Calculated properties

Task: estimate the rev-vdW-DF2 result for a 2D form of NbWSe$_{4}$.
Answer: calculated VBM–CBM gap 0.00 eV

When TiO2 (anatase, I41/amd) at ambient pressure is measured, the hole mass is 0.8 m_e.
Task: estimate the BLYP result for TiO2 in P42/nmc (at 8 GPa) (remark: doubtful).
Answer: hole conductivity effective mass (directional harmonic mean) 1.192 m0

Task: estimate the PBE result for ScGa$_{2}$AlSe$_{6}$ in R3 (remark: doubtful: it includes the strain energy of another functional's geometry).
Answer: formation energy from the elements -0.78 eV atom⁻¹

Task: estimate the MACE-MPA-0 (machine-learned potential) result for SrB6 in Pm-3m.
Answer: isotropic shear modulus μ (Hill approximation) 90.90 GPa, Young's modulus (Voigt–Reuss–Hill average) 229.3 GPa, C$_{11}$ 364.3 GPa, C$_{12}$ 57.72 GPa, C$_{44}$ 63.16 GPa and Poisson's ratio (Hill) 0.261

Q: What does SevenNet-l3i5 (machine-learned potential) give for WNiAl3 in I4mm (at 2.5 GPa)?
A: The atomic volume is 13.7 Å3/atom.

Q: What does GFN1-xTB (tight binding) give for rock-salt InN in Fm-3m?
A: The isotropic shear modulus μ (Hill approximation) is 73.14 GPa, the Young's modulus (Voigt–Reuss–Hill average) is 183.9 GPa, the C$_{11}$ is 292.7 GPa, the C$_{12}$ is 42.94 GPa and the C$_{44}$ is 50.34 GPa.

As measured, CaPb2TeO6 (monoclinic) has a density of 7.888 g/cm³ (X-ray density).
Task: estimate the PBE result for CaPb$_{2}$TeO$_{6}$ in Fm$\bar{3}$m.
Answer: ρ 7.706 g/cm^3, average nearest-neighbor distance 2.168 Å, unit-cell edge length a 8.361 Å and average nearest-neighbor distance at the 6-coordinate Ca site 2.251 Å

Q: What does MACE-MPA-0 (machine-learned potential) give for YAl2BO6 in R32?
A: The formation energy from the elements is -2.77 eV atom⁻¹.

Q: What does PBEsol give for HfTi3O8 in C2/m (+1.5% biaxial strain in the (100) plane)?
A: The maximum distance from Ti to its first-shell neighbors is 2.010 Å and the strain perpendicular to the (100) plane is -1.905 %.

Q: What does CHGNet 0.3.0 (machine-learned potential) give for Mo$_{3}$Cr$_{3}$Si$_{2}$ in R32 (-1.5% axial strain in the [0001] direction)?
A: The atomic volume is 13.3 Å3/atom.

Q: What does B3LYP give for ordered CoGe$_{0.25}$Si$_{0.75}$ in R3 (under 2.5 GPa) (remark: doubtful: the step to a band edge, which was taken from another method's bands, may not hold here)?
A: The calculated minimum direct band gap is 0.594 eV.

In the lab, Li3As (P63/mmc) shows a volume of 16.27 Å³/atom (diffraction).
Task: estimate the PBE result for Li$_{3}$As in Pm$\bar{3}$m.
Answer: atomic volume 15.8 Å3/atom

Experiment gives GaP (F-43m) a volume of 20.24 Å³/atom (diffraction).
Task: estimate the PBE+D3(BJ) result for GaP in R$\bar{3}$m.
Answer: atomic volume 20.7 Å3/atom

Q: What does PBEsol give for B2 CuPd (biaxial ε$_{∥}$ = +2%, (001) plane)?
A: The average Fermi velocity is 3.600 10⁵ m/s, the E(ε) − E(0) is 3.289 meV per atom and the mean biaxial stress (tension positive) is 1.968 GPa.

Experiment gives Se (P3121) a bulk modulus of 9.1 GPa (hexagonal, 298 K).
Task: estimate the PBE+D4 result for Se in P3$_{1}$21.
Answer: bulk modulus 30 GPa

Experimentally, Al0.2Ga0.8As (alloy, F-43m) has a band gap of 1.7 eV (film, host layers of quantum well solar cell).
Q: What does PBE0@PBE give for Ga4AlAs5 in Imm2?
A: The calculated minimum direct band gap is 2.068 eV.

Q: What does PBE give for Fe2SiO4 in Fmm2 (+6.75% shear strain between [010] and [100])?
A: The total magnetic moment per atom is 0.00 Bohr magnetons per atom.

Q: What does SevenNet-0 (machine-learned potential) give for ordered InGa$_{0.5}$Al$_{0.5}$O$_{3}$ in R3 (biaxial ε$_{∥}$ = -3%, (0001) plane)?
A: The E(ε) − E(0) is 23.60 meV per atom and the mean biaxial stress (tension positive) is -11.66 GPa.

Task: estimate the PBEsol result for La$_{2}$OSe$_{2}$ in P2$_{1}$/c (biaxial ε$_{∥}$ = -0.8%, (001) plane).
Answer: unit-cell edge length a 8.810 Å, cell parameter along the b axis 7.336 Å, c lattice constant 7.411 Å, ρ 6.353 g/cm^3, average nearest-neighbor distance 2.623 Å and shortest La–neighbor distance in the first coordination shell 2.381 Å

Task: estimate the PBE result for Sc2Ni2SnTe in R3m (at 3 GPa).
Answer: calculated VBM–CBM gap 0.23 eV

Experimentally, GdNi (Cmcm) has a = 3.778, b = 10.334, c = 4.238 Å (295 K, on the paper's own axes). Experimentally, unstrained GdNi (CrB type, Cmcm) has a density of 8705 kg/m³ (polycrystal).
Task: estimate the PBE result for GdNi in Cmcm (-3.6% axial strain in the [001] direction).
Answer: unit-cell edge length a 3.828 Å, cell parameter along the b axis 10.58 Å, c lattice constant 4.069 Å, ρ 8.701 g/cm^3, average nearest-neighbor distance 2.711 Å and shortest Gd–neighbor distance in the first coordination shell 2.883 Å

Task: estimate the PBE result for NbWMo$_{2}$ in Cmm2.
Answer: atomic volume 16.4 Å3/atom

Task: estimate the PBEsol result for Fe$_{2}$BiAsO$_{6}$ in R3 (moments aligned ferromagnetically).
Answer: DOS within ~0.2 eV of E$_{F}$ 0.403 states/eV per atom, spin polarisation in the vicinity of the Fermi level -99.90 % and highest spin moment of any atom 3.533 μ_B

Task: estimate the PBEsol result for NiPtCd2Al8 in P2/m (-0.75% biaxial strain in the (001) plane).
Answer: unit-cell edge length a 7.251 Å, cell parameter along the b axis 4.150 Å, c lattice constant 7.552 Å, ρ 5.370 g/cm^3, average nearest-neighbor distance 2.465 Å and shortest Pt–neighbor distance in the first coordination shell 2.460 Å

Task: estimate the PET-OMat-S (machine-learned potential) result for MgCd3Hg3Te7 in R3m (+1% biaxial strain in the (0001) plane).
Answer: E(ε) − E(0) 1.468 meV per atom and mean biaxial stress (tension positive) 0.647 GPa

Q: What does rVV10 give for a 2D form of ordered TiS$_{1.5}$Se$_{0.5}$?
A: The formation energy from the elements is -1.25 eV atom⁻¹.

Q: What does MACE-MPA-0+D3(BJ) (machine-learned potential) give for PbAl2TiO6 in Imm2 (remark: without LO-TO splitting)?
A: The highest-frequency Γ mode without LO–TO splitting is 792 cm-1.

When unstrained SiO2 (hexagonal, P3121) is measured, the band gap is 8.9 eV (direct).
Task: estimate the HSE06@PBE result for alpha-quartz SiO$_{2}$ in P3$_{2}$21 (+2.25% axial strain in the [0001] direction).
Answer: calculated VBM–CBM gap 7.61 eV

Task: estimate the rVV10 result for WMoTe4 in Pmmn (+0.75% uniaxial strain along [001]).
Answer: hole conductivity effective mass (directional harmonic mean) 1.387 m0, E(ε) − E(0) 0.495 meV per atom and uniaxial normal stress (compression negative) 0.790 GPa

Task: estimate the r²SCAN result for PtAu in P$\bar{6}$m2 (-1% axial strain in the [0001] direction).
Answer: average Poisson strain 0.312 %

Q: What does GW (G0W0 from PBE) give for PbNbAsO$_{6}$ in P312?
A: The calculated VBM–CBM gap is 2.78 eV.

Task: estimate the SevenNet-l3i5 (machine-learned potential) result for Ga2AlInSe6 in Cm.
Answer: lowest zone-centre optic mode frequency (negative when imaginary) 35.51 cm-1